Formula; Symmetry; Case; Theory; Remark; Result; lab value
VCrLiCl6; R3, No. 146; -; r2SCAN+rVV10; -; "density 2.87 g/cm³; energy of cohesion 3.80 eV per atom"; -
LaBa2N2; P-3m1, No. 164; -; vdW-DF-cx; -; formation enthalpy -0.93 eV per atom; -
Rb2PtP2; Cmcm; -; HSE06 hybrid DFT; -; calculated minimum vertical gap between the valence and conduction bands 1.70 eV; -
V2ThO7; P63/mmc, No. 194; -; DFT (PBE); -; formation enthalpy -2.86 eV per atom; -
Rh2PtMnSe6; R-3, No. 148; -; r2SCAN+rVV10; -; V/N 20.1 Å³ per atom; -
Co3FeThB; P6/mmm, No. 191; -; r2SCAN meta-GGA; -; "largest local moment 2.86 μB; net magnetization 0.63 T; magnitude of the spin polarization at the Fermi level 33 %; E(lowest non-FM order) − E(FM) 22 meV per magnetic atom"; -
Zn2GaB3S8; P-4; -; r2SCAN meta-GGA; -; magnetization M 0.00 μB per atom; -
ZrSb; P213; -; r2SCAN meta-GGA; -; magnetization M 0.00 μB per atom; -
TcMnBa2O6; P-6m2, No. 187; -; r2SCAN+U; -; "largest local moment 2.52 μB; net magnetization 0.00 T; E(lowest non-FM order) − E(FM) -70 meV per magnetic atom"; -
LiHCO3·H2O; P1, No. 1; -; r2SCAN+rVV10; -; formation enthalpy -1.45 eV per atom; -
Al2TlCsO4; F-43m, No. 216; -; HSE06 hybrid DFT; -; calculated band gap Eg 4.56 eV; -
CoTeO4; I41md, No. 109; -; r2SCAN+rVV10; -; V/N 11.0 Å³ per atom; -
monoclinic InKRb2F6; -; -; r2SCAN meta-GGA; -; formation enthalpy -3.00 eV per atom; -
KMgCl3; Pnma; -; HSE06 hybrid DFT; -; calculated band gap Eg 6.14 eV; -
MoAgO2F4; P-1, No. 2; -; r2SCAN+U; -; V/N 14.6 Å³ per atom; -
Al2SiO5; P21/m, No. 11; -; r2SCAN meta-GGA; -; V/N 10.9 Å³ per atom; Al2SiO5 (P-1): volume 9.17 Å³/atom (diffraction)
ilmenite-type VMnO3; P-1, No. 2; -; r2SCAN+U; -; density 4.82 g/cm³; -
PbPtNa2; P63/mmc, No. 194; -; DFT (PBEsol); -; formation enthalpy -0.19 eV per atom; -
CaBe2F6; P2; -; HSE06 hybrid DFT; -; "calculated minimum vertical gap between the valence and conduction bands 10.18 eV; density 2.77 g/cm³; E_compound − E_competing phases 74 meV per atom"; -
CoMn2Ge2; Pnma, No. 62; -; r2SCAN meta-GGA; -; "density 7.31 g/cm³; E_compound − E_competing phases 31 meV per atom; energy of cohesion 3.96 eV per atom; electronic DOS g(EF) 0.46 per eV per atom"; -
Cu3Mg2SrAs3; P4/nmm, No. 129; -; HSE06 hybrid DFT; -; formation enthalpy -0.56 eV per atom; -
MnFeAlSn; I-4m2; -; r2SCAN meta-GGA; -; magnetization M 0.00 μB per atom; -
Rh2ErSr2; Immm, No. 71; -; r2SCAN meta-GGA; 4f moments left out; magnetization M 0.00 μB per atom; -
Li4Ga3H16B; P2, No. 3; -; r2SCAN meta-GGA; -; V/N 11.6 Å³ per atom; -
Ni2Re2Ta3C3; I4/mmm, No. 139; -; r2SCAN meta-GGA; -; formation enthalpy -0.35 eV per atom; -
SnHgYb; P63mc, No. 186; -; HSE06 hybrid DFT; -; calculated band gap Eg 0.00 eV; -
BiSrO2I; C2/m, No. 12; -; r2SCAN+rVV10; -; magnetization M 0.00 μB per atom; -
Li2ZnGeSe4; Pc; -; HSEsol; -; V/N 22.9 Å³ per atom; volume 23.15 Å³/atom (296 K, diffraction)
Mn12NiCl21F5; P1, No. 1; -; r2SCAN+U+rVV10; the magnetic order is undecided; magnetization M 1.59 μB per atom; -
Fe3HfB2; P6/mmm, No. 191; spin-unpolarized; r2SCAN meta-GGA; -; "density 10.02 g/cm³; energy of cohesion 5.68 eV per atom; electronic DOS g(EF) 0.96 per eV per atom"; -
Al4NiLa; Cmcm, No. 63; -; DFT (PBE); -; "density 4.55 g/cm³; E_compound − E_competing phases 17 meV per atom; energy of cohesion 4.32 eV per atom; electronic DOS g(EF) 0.36 per eV per atom"; -
AlCo2Y2; Immm, No. 71; spin-unpolarized; r2SCAN meta-GGA; -; V/N 18.3 Å³ per atom; -